{"compound": "2H-WTe2", "space_group": "P63/mmc", "method": "HSE06", "calculated smallest valence-to-conduction band gap at the same k-point [eV]": 1.359}
{"compound": "chalcopyrite ZnGeAs₂", "method": "r2SCAN", "calculated smallest valence-to-conduction band gap at the same k-point [eV]": 0.309, "experiment": "band gap 1.15 eV"}
{"compound": "diamond cubic Si", "space_group": "Fd-3m", "system": "(110) surface, 5.8 Å film, hydrogen-capped", "method": "HSE06", "calculated smallest valence-to-conduction band gap at the same k-point [eV]": 2.172, "experiment": "bulk Si (Fd-3m): smallest direct gap 3.5 eV (298 K, at zone centre)"}
{"compound": "CdI2-type SnSe₂", "system": "2D sheet, 3 layers", "method": "GLLB-SC", "calculated smallest valence-to-conduction band gap at the same k-point [eV]": 1.598, "experiment": "bulk SnSe2 (CdI2 type (C6), P-3m1): smallest direct gap 1.62 eV (direct transition, optical absorption)"}
{"compound": "Ga₂TeSe", "space_group": "R3m", "system": "2D sheet, 1 layer", "method": "LDA", "calculated smallest valence-to-conduction band gap at the same k-point [eV]": 1.258, "experiment": "GaTe0.5Se0.5 (alloy, monoclinic, C2/m): band gap 1.8 eV (nanostructure, photoluminescence)"}
{"compound": "BaSrF₄(11-20) surface", "space_group": "R-3m", "system": "4.3 Å film", "method": "HSE06@PBE", "calculated smallest valence-to-conduction band gap at the same k-point [eV]": 7.733}
{"compound": "MgCd₃Se₂Te₂(11-20) surface", "space_group": "P3m1", "system": "4.5 Å film", "method": "PBE", "calculated smallest valence-to-conduction band gap at the same k-point [eV]": 2.336}
{"compound": "alpha-V2O5", "space_group": "Pmmn", "system": "sheet, 1 layer", "method": "HSEsol", "calculated smallest valence-to-conduction band gap at the same k-point [eV]": 3.926, "experiment": "bulk V2O5 (Pmmn): smallest direct gap 2.3 eV (powder, diffuse reflectance)"}
{"compound": "YNbO₄(001) surface", "space_group": "P2/c", "system": "5.3 Å film", "method": "HSE06@PBE", "calculated smallest valence-to-conduction band gap at the same k-point [eV]": 6.076, "experiment": "bulk YNbO4 (C2/c): optical gap 4.3 eV (luminescence excitation spectrum)"}
{"compound": "Bi₂Te₂S", "space_group": "R-3m", "method": "r2SCAN", "calculated smallest valence-to-conduction band gap at the same k-point [eV]": 0.327, "experiment": "band gap 0.22 eV (polycrystal, from the Seebeck coefficient against temperature)"}
{"compound": "CsKF₂(110) surface", "space_group": "P4/mmm", "system": "11.4 Å film", "method": "PBEsol", "calculated smallest valence-to-conduction band gap at the same k-point [eV]": 4.532}
{"compound": "BN", "space_group": "F-43m", "method": "r2SCAN", "calculated smallest valence-to-conduction band gap at the same k-point [eV]": 9.533, "experiment": "BN (hexagonal (layered), P63/mmc): smallest direct gap 6.42 eV (film, 300 K, photocurrent excitation spectroscopy)"}
{"compound": "Al₂SeS", "space_group": "R3m", "system": "2D sheet, 3 layers", "method": "PBE+D3(BJ)", "calculated smallest valence-to-conduction band gap at the same k-point [eV]": 2.487}
{"compound": "InAlPAs", "space_group": "P3m1", "method": "HSE06@PBE", "calculated smallest valence-to-conduction band gap at the same k-point [eV]": 1.587}
{"compound": "SiC(10-10) surface", "space_group": "P6₃/mmc", "system": "4.9 Å film", "method": "LDA", "remark": "doubtful: the gap is so narrow that the bands may be crossed or inverted", "calculated smallest valence-to-conduction band gap at the same k-point [eV]": 0.466, "experiment": "bulk SiC (cubic, F-43m): smallest direct gap 6.0 eV (300 K)"}
{"compound": "Si3Ge2Sn", "space_group": "P3m1", "system": "(11-20) surface, 6.0 Å film, hydrogen-capped", "method": "HSE03", "calculated smallest valence-to-conduction band gap at the same k-point [eV]": 1.929}